Calculations on N2 Nb1 Zr1 (Pmma, No. 51) with r2SCAN+D3(BJ) yield a DOS near E_F (about ±0.2 eV) of 0.422 states/eV per atom.
Calculations on BaZn2AgGa (I4mm) with PET-OMAD-S (machine-learned potential) yield a formation energy from the elements of -0.2 eV/atom.
With PBEsol, we obtain for Rb1 Rh1 S2 (R3m, No. 160) (remark: doubtful) an average high-frequency dielectric constant of 10.10 and a directionally averaged long-wavelength refractive index of 3.178.
With r2SCAN, we obtain for hexagonal C40 TiSi₂ a cell length a of 4.707 Å, a c-axis length of 6.557 Å, a mass per unit volume of 4.119 g/cm^3 and an average distance from each atom to its closest neighbor of 2.563 Å. Experimentally, TiSi2 (Fddd) has a density of 4.07 g/cm³. Experimentally, TiSi2 (P6422) has a = 4.71, c = 6.53 Å (film, convergent-beam electron diffraction with pattern matching).
Calculations on Al3 V1 Zr2 (R3̄m, No. 166) (+2.4% strain along the [0001] axis, no transverse cell relaxation) with HSE06 yield a magnetic moment of 0.3 Bohr magnetons per atom.
Calculations on As3 In5 P2 (Imm2, No. 44) with HSE06 yield a calculated E_g of 0.8 eV. When As3 In5 P2 (alloy, F-43m) is measured, the band gap is 0.79 eV (film, 77 K, photoluminescence).
With r2SCAN, we obtain for Ag3 Au1 Se2 (R32, No. 155) a harmonic mean of the directional hole effective masses of 0.796 m_e.
With PET-OMAD-S (machine-learned potential), we obtain for cubic spinel ZnGa₂O₄ a volume per atom of 10 Å³/atom.
Calculations on I4 Na2 Se1 (I4/mmm, No. 139) with PBEsol yield a harmonic mean of the directional hole effective masses of 1.416 m_e, an elastic stiffness c11 of 42.13 GPa, an elastic stiffness c12 of 6.66 GPa, an elastic stiffness c13 of 1.19 GPa and an elastic stiffness c33 of 25.35 GPa.
With PBEsol, we obtain for Ga1 N8 Sc7 (I4/mmm, No. 139) a lowest q = 0 optical phonon frequency ν_opt (minus sign if imaginary) of 79.26 cm-1.
Calculations on Ag3 Cu1 Ni1 (Cm, No. 8) with r2SCAN yield a DOS near E_F (about ±0.4 eV) of 0.533 states/eV per atom, a maximum zone-centre vibrational frequency of the computational cell of 197.0 cm-1 and a mixing energy relative to NiCu₄ and NiAg₄ in the I4/m structure of 64.45 meV/atom.
Calculations on TiRhCu (C2/c) with vdW-DF-C09 yield a DOS near E_F (about ±0.2 eV) of 0.496 states/eV per atom.